formula; symmetry; system; method; result; experiment
Zr3SiO8; I-42m; -; an optimally tuned hybrid (PBE-based); "tuned SR EXX fraction 24.5 %; second central moment of the Wannier function used in the tuning procedure 1.17 Å²"; -
Sc2O3; R-3c; -; r²SCAN; "Wulff-averaged surface energy 1.48 J/m2; Wulff area fraction of the main facet family 55 %; particle flatness (Wulff model) 1; elongation of the crystal's equilibrium form 1.01; Wadell sphericity of the Wulff polyhedron 0.93; formation energy at a particle size of 5 nm -3.681 eV atom⁻¹"; -
fcc Pt; -; (111) surface plane; r²SCAN; "ΔE_H* (r2SCAN) -0.54 eV; ΔE_S* (r2SCAN) -1.95 eV; hydrogen adsorption energy minus sulfur adsorption energy with the r2SCAN meta-GGA functional 1.41 eV"; -
Co5NbTe4; Cm; -; r²SCAN; theoretical lowest direct bandgap 0.55 eV; -
Li7Pt2Ag9Sn6; P3m1; pH: 7; a Pourbaix diagram (r²SCAN, with tabulated energies of ions and oxides); "Pourbaix decomposition energy at pH 7 and 0 V 0.73 eV atom⁻¹; proportion of atoms other than O and H forming aqueous or gaseous species at 0 V and pH 7 29 %; volume of O-bearing solid corrosion products normalized to the volume of material consumed (pH 7, 0 V) 0.3"; -
Si4N5; C2/m; -; r²SCAN; "crystallographic density Dx 2.94 g/cc; signed distance to the hull of all other phases (positive above) 87 meV atom⁻¹; crystal binding energy relative to isolated atoms 5.89 eV atom⁻¹"; -
La3Sc2Al3O12; Ia-3d; ion: O, by: vacancy, directions: 1; a learned potential (on structures that it relaxed and DFT didn't); Em(V_O) along the lowest-barrier path (MLIP) 1.22 eV; -
NiIrO3; R3c; -; r²SCAN; cell volume per atom 10.2 Å3/atom; -
ScPd3; P63/mmc; (30-31) surface plane; r²SCAN; γ_surf 1.71 J/m2; -
ScNbN2; P63/mmc; -; HSEsol; magnetic moment per atom 0.00 μB/atom; -
W5Re2Ge2; I4/mmm; (001) surface plane; r²SCAN; γ_surf 1.03 J/m2; -
Ti5S6; P-3m1; -; r²SCAN+rVV10; "E_exfol 27.3 meV/Å^2; exfoliation energy without dispersion correction 6.6 meV/Å^2"; -
RbBa2YTe4; Cmmm; neutral Te vacancy, Te-rich; r²SCAN+rVV10; energy of formation 4.29 eV; -
Nb5Sb4; I4/m; (110) surface; r²SCAN; electron work function 4.18 eV; -
Cr23C6-type Ni23B6; -; (100) surface plane, slab: large; learned potential, on a structure that it relaxed and DFT didn't; "E_ads of H2O (MLIP energy and geometry, no DFT relaxation) -0.66 eV; E_ads of NH3 (MLIP energy and geometry, no DFT relaxation) -1.21 eV; ΔE_ads(H2O) − ΔE_ads(NH3) predicted by a machine-learning force field (MLFF) on a structure relaxed by the MLFF rather than DFT 0.54 eV"; -
MgAl4ON4; R3m; -; HSE06+D3; cell volume per atom 10.1 Å3/atom; -
CuZnBeGaS4; P2221; phosphorus substituting for sulfur; r²SCAN+rVV10; width of the acceptor-related luminescence band at room temperature 0.22 eV; -
ScHfRu2; Fm-3m; (331) surface plane; r²SCAN; electron work function 3.82 eV; -
ScNb3C4; Cmmm; (201) surface plane; RPBE; "hydrogen adsorption energy calculated with the RPBE functional -0.17 eV; adsorption energy of OH calculated with the RPBE functional 0.07 eV; H adsorption energy minus OH adsorption energy (RPBE) -0.24 eV"; -
LaLu(BO3)2; Pmc21; -; HSE; theoretical lowest direct bandgap 6.21 eV; -
Cs10Ge4Te3; P-42m; -; r²SCAN+rVV10; "crystallographic density Dx 4.12 g/cc; signed distance to the hull of all other phases (positive above) 44 meV atom⁻¹; crystal binding energy relative to isolated atoms 2.63 eV atom⁻¹"; -
CoBe; Pm-3m; -; r²SCAN; "√⟨v_F²⟩ 4.53 10⁵ m/s; ωp (E ∥ a) 7.27 eV; ωp (E ∥ b) 7.27 eV; plasma frequency along the c axis 7.27 eV"; -
NiCu3Al4; Im-3m; -; r²SCAN; cell volume per atom 12.6 Å3/atom; -
rock-salt GaN; Fm-3m; -; r²SCAN; "G-modulus 163 GPa; Young's modulus 400 GPa"; GaN (P63mc): shear modulus 123 GPa (isotropic average of measured elastic constants), Young's modulus 294 GPa